Simulation summary

| Compound | Space group | System | Theory | Remark | Result | expt. |
|---|---|---|---|---|---|---|
| Sn(NH3)BrCl | No. 1 | - | HSE06 | - | computed band gap 3.69 eV | - |
| TeO2 | P212121 | - | r²SCAN+rVV10 | - | shear modulus 34 GPa; Young's modulus 76 GPa | TeO2 (amorphous): Young's modulus 50.7 GPa (298 K, ultrasonic); TeO2 (paratellurite, P41212): shear modulus 20.4 GPa (298 K, isotropic average) |
| Mg3Zr9C2N10 | No. 164 | wavelength: 555, thickness: 200 | PBEsol, for the best-conducting or the mean polarisation | above a zero of ε1 at 1.88 eV that is too damped to count | energy of the lowest plasmon for the best-conducting or the mean polarisation 19.11 eV | - |
| Ba2AgBi | No. 225 | temperature: 300, bands: hse06, carriers: holes, doping: 19 | strained cells' levels (r²SCAN, without spin-orbit coupling) | - | holes' deformation potential 0.2 eV | - |
| ordered Sc2Se0.5S2.5 | No. 47 | temperature: 300, grain: 20 | r²SCAN+rVV10 | - | lattice thermal conductivity along c at 300 K by the Boltzmann equation in r2SCAN 5.65 W/(m K) | - |
| CaPt3S4 | No. 223 | - | Meep, on r²SCAN+rVV10 | - | wire-grid extinction ratio at 248 nm 30.3 dB; wire-grid transmittance at 248 nm 45 % | - |
| Ca3SiO4Br2 | No. 2 | - | r²SCAN+rVV10 | - | formation energy -3.05 eV/atom | - |
| Ni3B | No. 62 | - | r²SCAN | - | formation energy -0.24 eV/atom | formation enthalpy -88.9 kJ/mol (orthorhombic, 298 K) |
| K2Ag | No. 140 | (101)-oriented surface | r²SCAN | - | surface energy 0.07 J/m2 | - |
| Cu3Ta7O19 | No. 5 | - | r²SCAN+U | - | magnetic moment 0.00 μB/atom | - |
| AsCl5 | No. 59 | - | G0W0 with the Bethe-Salpeter equation (from r²SCAN) | - | computed optical gap by G0W0 and the Bethe-Salpeter equation 2.36 eV; energy of the lowest direct exciton by G0W0 and the Bethe-Salpeter equation 2.36 eV; computed binding energy of the exciton that the optical gap counts 1.40 eV | - |
| NaLi3Cu2Sn2 | P3m1 | - | r²SCAN | - | ratio of the second-greatest to the greatest of the three principal plasma energies 1; share of sunlight that a flat surface absorbs 46 %; transmittance of daylight through a film 10 nm thick 41 %; plasmonic quality −ε1/ε2 at 633 nm 0.00; reflectance at 633 nm 44 %; contrast of the reflectance between polarisations at 633 nm 8 points | - |
| Na2PrAsSeS3 | No. 4 | - | r²SCAN+rVV10 | - | volume 24.1 Å³/atom | - |
| Ag2HgSiTe4 | No. 82 | - | r²SCAN | - | magnetic moment 0.00 μB/atom | - |
| Rb2PdGe2S6 | Immm | - | rev-vdW-DF2 | - | formation energy -0.65 eV/atom | - |
| LiInSb4 | No. 62 | - | HSE06 | - | computed band gap 0.69 eV | - |
| Ca3Cu2O5 | No. 71 | - | r²SCAN+U | - | density 4.48 g/cm³; energy above competing phases 6 meV/atom | - |
| Cs6O | Fd-3m | wavelength: 633, thickness: 10 | r²SCAN | - | contrast of the reflectance between polarisations at 633 nm 0 points; mean absorption of a small sphere in water from 400 to 700 nm 8.5 μm² per μm³; mean absorption of a small sphere in water from 700 to 1350 nm 43.9 μm² per μm³; mean ε2 of the transitions between bands from 800 to 2500 nm 3.5 | - |
| Fe3Ge2O8 | No. 12 | - | harmonic phonons (r²SCAN+U, with PBEsol+U's Born charges) | - | lowest optical phonon at Γ (negative if imaginary) by r2SCAN+U 56 cm⁻¹; highest phonon at Γ without the LO shift by r2SCAN+U 876 cm⁻¹; lowest phonon among the waves that double the cell (negative if imaginary) by r2SCAN+U 21 cm⁻¹; most imaginary phonon (negative, or 0 if there is none) by r2SCAN+U 0 cm⁻¹; top of the phonon spectrum by r2SCAN+U 879 cm⁻¹; mean phonon frequency by r2SCAN+U 383 cm⁻¹ | - |
| Zr8N9 | No. 162 | - | r²SCAN | - | density 6.64 g/cm³; energy above competing phases 10 meV/atom; cohesive energy 7.09 eV/atom; states at Fermi level 0.24 per eV per atom | - |
| ordered Rb0.25K0.75HgSbTe2.5Se0.5 | No. 6 | - | r²SCAN | - | shear modulus 6 GPa; Young's modulus 15 GPa | - |
| Cs4Al3Ti4BO16 | No. 121 | - | r²SCAN | - | volume 18.6 Å³/atom | - |
| SrY5P2S4 | No. 164 | - | r²SCAN | - | density 4.42 g/cm³; energy above competing phases 15 meV/atom; cohesive energy 5.62 eV/atom; states at Fermi level 0.32 per eV per atom | - |
| Be4NbVN6 | P1 | - | r²SCAN | - | volume 9.0 Å³/atom | - |
| Ga2SnSe3 | No. 156 | - | r²SCAN+rVV10 | - | bulk modulus 26 GPa | - |
| Ba3N | No. 193 | (21-30)-oriented surface | r²SCAN+rVV10 | - | surface energy 0.30 J/m2 | - |
| alpha-LiAlO2 | No. 166 | - | r²SCAN | - | density 3.42 g/cm³; energy above competing phases -82 meV/atom; cohesive energy 5.68 eV/atom | density 3.41 g/cm³ (α) |
| NaCa2Ga2N2F | No. 129 | - | r²SCAN | - | shear modulus 50 GPa; Young's modulus 123 GPa | - |
| Sr2CaSn6N6 | No. 148 | - | r²SCAN | - | shear modulus 28 GPa; Young's modulus 67 GPa | - |
| Ti4Ir3 | No. 139 | - | r²SCAN | - | shear modulus 85 GPa; Young's modulus 225 GPa | - |
| KPrCd2S4 | No. 164 | - | G0W0@r²SCAN | 4f levels left out | computed excess of the least direct gap over the band gap by G0W0, before the exciton 0.00 eV | - |
| Zr3N4 | No. 65 | - | r²SCAN | - | shear modulus 133 GPa; Young's modulus 325 GPa | Zr3N4 (Pnma): Young's modulus 171.5 GPa (film, mean of five paired hardness and modulus readings) |